Calculated properties

With PBEsol, we obtain for V6GaSn (Pm-3) (spins ferromagnetic) a volume per atom of 13.9 Å3/atom. With PBEsol, we obtain for GeSiC (P3m1) a volume per atom of 13.8 Å3/atom. Calculations on Pb<sub>2</sub>ZrTiO<sub>6</sub> (PZT 50/50) (No. 123) (initial space group P4/mmm) with LAK yield an E<sub>form</sub> of -2.71 eV per atom. Calculations on a free-standing 2D crystal of SnZrS<sub>4</sub> (uniaxially strained in-plane by +3%, normal to a shortest lattice vector, remaining dimensions unchanged) with PBEsol yield a conduction band minimum below the vacuum level of 6.34 eV. Calculations on demicheleite-(I) (bismuth sulfoiodide) (No. 62) (uniaxial strain ε = +3% along [010]) with PBE+D3(BJ) yield a volume per atom of 29.9 Å3/atom. Measurements on unstrained BiSI (Pnma) find a volume of 29.62 Å³/atom (diffraction). Calculations on InGaTe2 (I222) with PBE yield an E<sub>form</sub> of -0.26 eV per atom. Calculations on Co<sub>11</sub>Ru (No. 25) ((001)-plane biaxial strain: -3%, cell clamped out of plane) with PBE yield a density of states within about 0.4 eV of the Fermi energy of 1.096 states/eV per atom, a DOS spin polarization near E<sub>F</sub> of -22.33 %, a maximum site-projected spin moment of 1.654 Bohr magnetons and a mean in-plane stress σ<sub>∥</sub> (positive = tensile) of -17.35 GPa. Calculations on Cu<sub>2</sub>SSe (No. 156) (at p = 5 GPa) with PET-OMat-S (machine-learned potential) yield a volume per atom of 17.5 Å3/atom. Calculations on GaBAsSb (No. 25) with PET-MAD-S 1.6 (machine-learned potential) yield an E<sub>form</sub> of 0.08 eV per atom. Calculations on AlRuAuIr (No. 47) (at p = 9 GPa) with MACE-MPA-0 (machine-learned potential) yield a volume per atom of 14.4 Å3/atom. Calculations on Zr<sub>2</sub>GeSiO<sub>8</sub> (No. 160) with PBEsol yield a theoretical minimum vertical band gap of 4.652 eV. Calculations on AlIn<sub>3</sub>P<sub>4</sub> (No. 8) with PET-OMat-S (machine-learned potential) (remark: without LO-TO splitting) yield a highest optical phonon frequency at Γ of 383 cm^-1. Calculations on Ti<sub>2</sub>SnBa<sub>3</sub>O<sub>9</sub> (No. 123) (uniaxial strain ε = -1.6% along [001]) with PET-OMat-S (machine-learned potential) yield a volume per atom of 13.6 Å3/atom. With PBEsol, we obtain for tetragonal hafnium oxide a total energy with respect to the P21/c structure of 35.73 meV/atom. Calculations on HfZrSr<sub>2</sub>O<sub>6</sub> (No. 99) with PW91 (remark: doubtful: it includes the strain energy of another functional's geometry) yield a total energy with respect to the Amm2 structure of 0.21 meV/atom. Calculations on CuCdMg<sub>4</sub>O<sub>6</sub> (No. 10) with LDA yield a maximum site-projected spin moment of 0.579 Bohr magnetons.